Compound  Symmetry  System  lab value  Theory  Calculated E_gap [eV]
ordered Si0.125Ge0.875  P-4m2  under uniaxial strain of +3% in the [001] direction, other dimensions fixed  -  M06  0.9
Rb2ZnSnTe4  I-42m  uniaxial strain ε = -1% along [001]  -  PBEsol  0.6
CsNaMgPb  Ama2  under uniaxial strain of +1.5% in the [001] direction, other dimensions fixed  -  mTASK  0.8
NpGa2  Fd-3m  -  -  HSEsol  0.0
ScTiCu  P-62m  -  -  PBEsol  0.0
Re2Sn3Te10  P-3m1  -  -  HSE06  0.0
ordered Hf0.75Zr0.25O2  P-4m2  (001) plane strained biaxially by -3%  -  PBEsol  4.4
Y3GaO6  R3  -  Y3GaO6 (Cmc21): band gap 5.49 eV (powder, UV-visible absorption)  MS1  4.8
MgIr2CoC  P4/mmm  -  -  MS-B86bl  0.0
MoWCoNi2Si4  C2  -  -  rev-vdW-DF2  0.0
Sc3Hf2ZrRu3Ir3  Imm2  (010) plane strained biaxially by -0.75%  -  PBEsol  0.0
ordered Sn0.6Si0.1Ge0.3  Imm2  at p = 2 GPa  -  HSE06  0.0